Computed values

crystal; space group; method; volume [Å³ per atom]; measured
Ni5Zn2B2As; P4/mbm; r2SCAN; 10.6; -
CaAc2ZrTe6; P21/c; r²SCAN+rVV10; 34.7; -
AgBi8Sc7(BO3)16; P1; r²SCANh; 11.4; -
rhombohedral SrCu9Al4; R3c, no. 161; r2SCAN; 14.5; -
monoclinic Sc2AlN; C2/c, no. 15; r2SCAN; 16.1; -
Cs4BaSrTh2O8; C2/m; r2SCAN; 21.7; -
trigonal W6Re2PtC7; P-3m1, no. 164; r2SCAN; 10.9; -
hexagonal MgNi5Ge3; P6_3/mcm, no. 193; r2SCAN; 12.4; -
orthorhombic Ba2AlHF6; Pnma, no. 62; r²SCAN+rVV10; 16.5; -
trigonal Hf11Al3B16; P-3m1, no. 164; r2SCAN; 11.9; -
Ta5Zn; P21/m; r2SCAN; 17.4; -
rhombohedral RhBO3; R-3c, no. 167; B3LYP; 9.2; -
tetragonal MgPdSe2; P4_2/mmc, no. 131; r2SCAN; 24.2; -
monoclinic bismuth vanadate; P2_1/m, no. 11; r2SCAN; 15.1; BiVO4 (Pbcn): volume 13.51 Å³/atom (diffraction)
trigonal Sr3Sn4As5; P-3m1, no. 164; r²SCAN+rVV10; 27.9; -
rhombohedral Lu7ScHf6N14; R-3, no. 148; r2SCAN; 12.3; -
La2ZnO2; I4/mmm; r2SCAN; 21.9; -
MoReN; Pnnm; r2SCAN; 11.6; -
triclinic GdIn17As6Se36; P1, no. 1; r²SCAN+rVV10; 27.4; -
monoclinic ordered OsGe0.25Si0.75; P2_1, no. 4; r2SCAN; 13.8; -
trigonal Al2(AsO4)(PO4); P3_221, no. 154; r2SCAN; 13.3; -
rhombohedral Ba3Ir2O9; R-3c, no. 167; r²SCAN+rVV10; 14.3; -
ThTe; Fm-3m; r2SCAN; 31.6; ThTe (Pm-3m): volume 28.27 Å³/atom (diffraction)
monoclinic UCN; C2/m, no. 12; r2SCAN; 13.1; -